Computed values

DFT (PBE) gives ScAg₂Cd (space group Fm3̄m) a cell volume per atom of 19 Å³/atom. LAK gives Zn₂SSe (space group P4̄m2) (+1.5% (001) biaxial strain) a cell volume per atom of 22 Å³/atom. DFT (PBE) predicts that ScGaAlN₃ (space group Imm2) has a cell volume per atom of 10 Å³/atom. PET-OMAD-S (machine-learned potential) predicts that WO₃ (space group P4̄2₁m) (+1.2% (001) biaxial strain) has a cell volume per atom of 14 Å³/atom. Experiment gives unstrained WO3 (P21/c) a volume of 13.22 Å³/atom (diffraction).